First-principles data

compound; space group; case; measured; method; remark; result
ZrIrCoAl; F4̄3m; -; -; BEEF-vdW; -; volume 15.3 Å³ per atom
MnIn; P6/mmm; -; -; r²SCAN; -; "density of states within about 0.2 eV of the Fermi level 0.485 states/eV per atom; spin polarisation near the Fermi level -43.41 %; largest spin moment on one atom 3.892 μB"
K₃AgO₂; Ibam; -; -; rev-vdW-DF2; -; computed smallest direct gap 1.813 eV
Sc₂RuNi; P4/mmm; at 5 GPa; -; HSE06; -; density of states within about 0.2 eV of the Fermi level 0.275 states/eV per atom
BaPtZnIn; R3m; -; -; r²SCAN; -; computed band gap 0.00 eV
TiAs₂S₆; R3; (0001) biaxial strain, ε = +0.75%; -; HSE06+D3; -; strain normal to the (0001) plane -0.043 %
Ba₂MgIn₃; Cm; +1.5% (001) biaxial strain, out-of-plane dimension fixed; -; HSE06; -; "density of states within about 0.2 eV of the Fermi level 0.426 states/eV per atom; energy relative to the unstrained cell 3.633 meV/atom; mean in-plane stress, positive in tension 1.105 GPa"
Cu₃Sn₂S₂; R3̄m; -; -; r²SCAN; -; density of states within about 0.2 eV of the Fermi level 0.430 states/eV per atom
Ti₃O; Cmmm; -; -; PBEsol; -; "density of states within about 0.2 eV of the Fermi level 0.503 states/eV per atom; mean Fermi velocity 3.167 10⁵ m/s; Drude plasma energy (mean over directions) 3.580 eV; resistivity times mean free path, ρλ (mean over directions) 14.19 10⁻¹⁶ Ω m²"
Rh5Cd; P4/mmm; -1.2% uniaxial strain along [110]; -; TASK; -; computed band gap 0.00 eV
HfNCl (hafnium nitride chloride); R3̄m; -; -; PBEsol; -; energy of formation -1.95 eV per atom
Ti₂Nb₂SeS; Imma; shear strain of +3.38% between the [010] and [001] directions; -; optB88-vdW; -; "density of states within about 0.4 eV of the Fermi level 0.683 states/eV per atom; energy relative to the unstrained cell 1.817 meV/atom; shear stress 0.916 GPa"
full-Heusler HfNi₂Sn; Fm3̄m; -; band gap = 0 eV (Heusler, a metal, no gap); GAM; -; computed band gap 0.00 eV
HgGaAlSeTe₃; P1; -; -; HSEsol; -; volume 29.9 Å³ per atom
TaW₄; R3̄m; (112̄0) biaxial strain, ε = +1%; -; PBEsol; -; lowest optical phonon at the zone centre (negative if imaginary) 160.2 cm⁻¹
trigonal BaSi2; P-3m1; +3.6% shear strain between [0001] and [1-100]; BaSi2 (orthorhombic, Pnma): highest zone-centre phonon = 486 cm⁻¹ (film, Raman microscopy); PBEsol; without LO-TO splitting; top optical phonon 422 cm⁻¹